First-principles data

Crystal; Symmetry; Case; Method; Remark; Computed band gap [eV]; lab value
Mn3CdGe2; P6/mmm; -; PBEsol+SOC; -; 0.00; -
GaZnIr2; Fm-3m; -; HSE06; -; 0.00; -
W5Ti4; P-3m1; -1% biaxial strain in the (10-10) plane; HSE06; -; 0.00; -
Ga4N2AsSb; P-4m2; -; r2SCAN; -; 0.00; -
CuAs2O6; P-1; -0.8% uniaxial strain along [010]; CAM-B3LYP; -; 7.15; -
mercury(I) fluoride; I4/mmm; at 0.5 GPa; RS-DDH; -; 2.87; -
Pt4SrO8; R-3m; -; r2SCAN; doubtful: a missing or small moment may come from starting with too little spin, or none; 0.00; -
Ni2CuTi5; P4/mmm; -; HSE06; -; 0.00; -
carbon diselenide; Pbcn; -; RS-DDH; -; 4.15; -
NbHfBa2O6; Fm-3m; -; TASK; -; 0.00; -
C6H6N2O4S; Cc; +1.5% shear strain between [001] and [010]; revM06; -; 5.73; -
PtCoFe2; I4/mmm; -; PBEsol; -; 0.00; -
BiCuEu; P6_3/mmc; -; HSE06; -; 0.00; band gap = 0 eV (hexagonal ZrBeSi-type, metallic, no gap)
ZnCs2Si; Cmcm; -2% biaxial strain in the (001) plane; BEEF-vdW; -; 0.73; -
Ba5Ga5Cd; P-6m2; -; PBEsol; -; 0.00; -
SnGeSTe; Pm; -; HSE06; -; 0.83; -
Ru5W2; R-3m; +1.2% biaxial strain in the (0001) plane; vdW-DF3-opt1; -; 0.00; -
lead zirconate titanate 50/50; P4/mmm; -; TASK; -; 2.60; -
Ga2V4GeC; P-3m1; -; rMS-RPBEl; -; 0.00; -
GaIrTiSr; F-43m; -; r²SCAN0; -; 1.77; -
Al5CoHf; P4/mmm; -; r2SCAN; -; 0.00; -
Mo4NbTa3; P4/mmm; -; mBEEF; -; 0.00; -
CuHgScTe3; Cm; -; HSE06; -; 1.56; -
Al3GaInSb5; R3m; +1.5% biaxial strain in the (0001) plane; PBEsol; doubtful: the gap is so narrow that the bands may be crossed or inverted; 0.07; -